{"compound": "Y₂NiZnSi₂", "space_group": "Pmm2, #25", "system": "2.5 GPa", "method": "GGA-PBEsol", "remark": "doubtful: it relaxed to a cell whose proportions differ from the given one's by over 8%; without LO-TO splitting", "highest Γ-point phonon frequency [1/cm]": 369}
{"compound": "Mg2ZrS3O", "space_group": "Cm", "method": "r²SCAN", "lattice parameter along the a axis [Å]": 14.32, "b-axis length [Å]": 3.639, "cell length c [Å]": 5.784, "density [g/cm³]": 2.805, "mean nearest-neighbor separation [Å]": 2.240, "angle between the a and c axes of the conventional cell [°]": 98.05}
{"compound": "GaAl5P5As", "space_group": "Cm", "system": "+2% biaxial strain in the (001) plane, other dimensions held", "method": "GGA-PBEsol", "ΔE vs. the undeformed cell [meV atom⁻¹]": 10.15, "average in-plane stress (tensile positive) [GPa]": 3.754}
{"compound": "B₅N₃PAs", "space_group": "Imm2, #44", "system": "ε_biax = +3% in the (100) plane", "method": "r²SCAN", "ΔE vs. the undeformed cell [meV atom⁻¹]": 27.14, "average in-plane stress (tensile positive) [GPa]": 16.79}
{"compound": "Ti₃Sn", "space_group": "Pm3̄m, #221", "system": "under uniaxial strain of +1% in the [111] direction, other dimensions fixed", "method": "HSE", "lowest zone-center optical phonon frequency (negative if imaginary) [1/cm]": 121.5}
{"compound": "Se₂Cl", "space_group": "C2/m, #12", "method": "r²SCAN+D3(BJ)", "lattice parameter along the a axis [Å]": 12.57, "b-axis length [Å]": 3.570, "cell length c [Å]": 7.604, "density [g/cm³]": 4.168, "mean nearest-neighbor separation [Å]": 2.522, "angle between the a and c axes of the conventional cell [°]": 115.4}
{"compound": "Cu₃Sn₄", "space_group": "C2/m, #12", "system": "with the lattice vectors of Au₃Sn₄", "method": "LDA", "density of states within about 0.2 eV of the Fermi energy [states/eV per atom]": 0.483}
{"compound": "SnI₄ (tin(IV) iodide)", "space_group": "P4̄3m, #215", "expt.": "SnI4 (Pa-3): optical gap = 2.6 eV (film, UV-vis absorption)", "method": "TASK", "calculated smallest valence-to-conduction band gap at the same k-point [eV]": 2.495}
{"compound": "TiVCu₂Ge₄", "space_group": "P4mm, #99", "method": "GGA-PBEsol", "B_0 [GPa]": 139}
{"compound": "K3RbI4", "space_group": "Cmmm", "method": "r²SCAN", "density [g/cm³]": 3.196, "mean nearest-neighbor separation [Å]": 3.559, "lattice parameter along the a axis [Å]": 10.15, "b-axis length [Å]": 14.35, "cell length c [Å]": 5.069, "average distance from the I site to its 6 nearest neighbors [Å]": 3.587}
{"compound": "Mg₂SeTe", "space_group": "P3m1, #156", "method": "HSE", "calculated electronic band gap [eV]": 2.6}
{"compound": "SrNiSeO6", "space_group": "P312", "system": "at 4 GPa", "method": "r²SCAN", "remark": "without LO-TO splitting", "highest Γ-point phonon frequency [1/cm]": 742}
{"compound": "Au₂InGaTe₄", "space_group": "I4̄2m, #121", "method": "rSCAN", "calculated electronic band gap [eV]": 0.0}
{"compound": "AlNbMo₄", "space_group": "P3̄m1, #164", "method": "HSE", "remark": "without LO-TO splitting", "highest Γ-point phonon frequency [1/cm]": 385}
{"compound": "CaLa₂Ga₃", "space_group": "P4/mmm, #123", "method": "LDA", "formation enthalpy [eV/atom]": -0.5}
{"compound": "CuYGe", "space_group": "P6₃mc, #186", "method": "HSE", "B_0 [GPa]": 86}
{"compound": "MgNiP", "space_group": "P4/nmm", "method": "GGA-PBEsol", "ρ(300 K) [μΩ-cm]": 21}
{"compound": "YLa", "space_group": "P-6m2", "method": "r²SCAN", "density [g/cm³]": 5.307, "mean nearest-neighbor separation [Å]": 3.650, "lattice parameter along the a axis [Å]": 3.740, "cell length c [Å]": 5.885, "average distance from the Y site to its 12 nearest neighbors [Å]": 3.695}
{"compound": "NaBiTi2O6", "space_group": "C2/m", "method": "r²SCAN", "formation enthalpy [eV/atom]": -2.6}
{"compound": "Mg₂Ga₃AlO₈", "space_group": "R3m, #160", "method": "GGA-PBEsol", "zero-frequency electronic refractive index (directional average)": 1.918, "birefringence (n_e − n_o)": -0.050}
{"compound": "Ba₂AgO₂F", "space_group": "R3̄m, #166", "method": "GW (G₀W₀@r²SCAN)", "calculated smallest valence-to-conduction band gap at the same k-point [eV]": 4.082}
{"compound": "HfThCl₈", "space_group": "I4̄m2, #119", "method": "PET-OMat-S (machine-learned potential)", "G_Hill [GPa]": 17.14, "VRH-averaged elastic modulus E [GPa]": 44.11, "maximum phonon frequency at Γ (simulation cell) [1/cm]": 333.0, "polycrystalline Poisson's ratio ν (Hill average)": 0.287, "isotropic aggregate V_P [km s⁻¹]": 3.590, "transverse wave speed c_T in a polycrystalline solid [km s⁻¹]": 1.962}
{"compound": "Mg2Cd3STe4", "space_group": "R3m", "method": "rMS-RPBEl", "electron band mass [mₑ]": 0.13}
{"compound": "PbCd3TeSSe2", "space_group": "Cm", "method": "evGW0@PBEsol", "calculated electronic band gap [eV]": 2.1}